Computed values

DFT (PBEsol) run on corundum-type gallium sesquioxide finished: lowest optical phonon at the zone centre (negative if imaginary) = 152.3 cm⁻¹, mean lattice thermal conductivity at 300 K = 14.56 W/(m K), lattice thermal conductivity across the c axis at 300 K = 13.77 W/(m K), lattice thermal conductivity along the c axis at 300 K = 16.15 W/(m K), mean lattice thermal conductivity at 300 K with a single isotope of each element = 14.68 W/(m K) [experiment: Ga2O3 (β, C2/m): thermal conductivity = 21 W/(m K), thermal conductivity = 0.2 W/(cm K)]
DFT (PBEsol) run on C40 vanadium disilicide, -1% equibiaxial strain in (11-20) finished: volume = 12.2 Å³ per atom [experiment: unstrained VSi2 (P6422): volume = 12.82 Å³/atom (diffraction)]